Calculated properties

When intermetallic Mn3Fe4Co (C2/m) (+1% axial strain in the [100] direction) is calculated with DFT (PBEsol), the volume per atom is 11 Å³/atom. We ran SCAN on Nowotny–Juza ZnLiP and found that its volume per atom is 15 Å³/atom. In experiments on it, the volume is 16.08 Å³/atom (diffraction). When L10 PtFe is calculated with DFT (PBE), the volume per atom is 14 Å³/atom. Measurements on it find a volume of 13.80 Å³/atom (diffraction). We ran EAM (force field) on Cu2NiAl (Fm-3m) and found that its volume per atom is 13 Å³/atom. When orthorhombic CaCl2 (Pnnm) is calculated with vdW-DF-C09, the volume per atom is 27 Å³/atom. When it is measured, the volume is 28.09 Å³/atom (diffraction). When Nb2WCN2 (P3m1) (-0.8% uniaxial strain along [0001]) is calculated with DFT (PBE), the volume per atom is 11 Å³/atom. We ran DFT (PBEsol) on Sn2GeSiO8 (P3m1) and found that its volume per atom is 23 Å³/atom. We ran DFT (PBE) on TaNbC2 (R-3m) (+1.2% biaxial strain in the (0001) plane) and found that its volume per atom is 11 Å³/atom. When lanthanum iron phosphide (LaFe4P12) (Im-3) (-2.4% axial strain in the [111] direction) is calculated with PET-OMAD-S (machine-learned potential), the volume per atom is 14 Å³/atom. Experiment gives unstrained LaFe4P12 (Im-3) a volume of 14.13 Å³/atom (diffraction). We ran GFN1-xTB (tight binding) on SnSi5C6 (P3m1) and found that its volume per atom is 12 Å³/atom. When wurtzite SiGe (P63mc) is calculated with DFT (PBEsol), the volume per atom is 21 Å³/atom. We ran DFT (PBEsol) on magnesium zirconium tin oxide (Mg4ZrSnO8) (F-43m) and found that its volume per atom is 11 Å³/atom.